{"compound": "Al3 Cu1", "space_group": "Cmmm", "method": "DFT (PBEsol)", "a-axis lattice constant [Å]": 5.448, "b-axis length [Å]": 7.774, "c-axis lattice parameter [Å]": 2.783, "ρ [g cm⁻³]": 4.071, "mean NN distance [Å]": 2.724}
{"compound": "ilmenite-type MgSnO3", "space_group": "R-3", "method": "revPBE", "average electron effective mass [m_0]": 0.31}
{"compound": "Ti", "space_group": "Fm-3m", "method": "LAK", "volume [Å³ per atom]": 18.3, "experiment": "Ti (P63/mmc): volume 17.64 Å³/atom (diffraction)"}
{"compound": "rock-salt PbSe", "space_group": "Fm-3m", "method": "HSE06 hybrid DFT", "calculated E_gap [eV]": 0.73, "experiment": "band gap 0.18 eV (rocksalt, 82 K, optical absorption)"}